Volume, by material and method

CsNa3PbO4 (P-1)
- calculated, r2SCAN: 18.04 Å³/atom
- experiment: 18.12 Å³/atom (293 K, diffraction)

LiP (P21/c)
- calculated, PET-MAD-S 1.6 (machine-learned potential): 15.61 Å³/atom
- calculated, r2SCAN: 15.66 Å³/atom
- calculated, PBE: 15.68 Å³/atom
- calculated, r2SCAN+rVV10: 15.48 Å³/atom
- calculated, PBEsol: 15.17 Å³/atom
- experiment: 15.58 Å³/atom (diffraction)

tavorite-type LiTiO(PO4)
- calculated, r2SCAN: 10.82 Å³/atom
- experiment: 10.91 Å³/atom (diffraction)

BaV2TeO8 (P21/c)
- calculated, r2SCAN: 15.06 Å³/atom
- experiment: 15.06 Å³/atom (293 K, diffraction)

EuIn2P2 (P63/mmc)
- calculated, r2SCAN+rVV10: 25.24 Å³/atom
- experiment: 25.40 Å³/atom (90 K, diffraction)

C25H20BrNO3 (P1)
- calculated, rVV10: 10.14 Å³/atom
- experiment: 10.47 Å³/atom (123 K, diffraction)

demicheleite-(I) (BiSI) (Pnma)
- calculated, r2SCAN+rVV10: 30.9 Å³/atom
- calculated, AM05: 33.11 Å³/atom
- calculated, r2SCAN: 32.76 Å³/atom
- calculated, HSE06: 33.11 Å³/atom
- calculated, PBEsol: 29.91 Å³/atom
- experiment: 29.62 Å³/atom (diffraction)

HoRu3B2 (P6/mmm)
- calculated, PBE: 13.17 Å³/atom
- calculated, r2SCAN: 12.97 Å³/atom
- experiment: 13.01 Å³/atom (diffraction)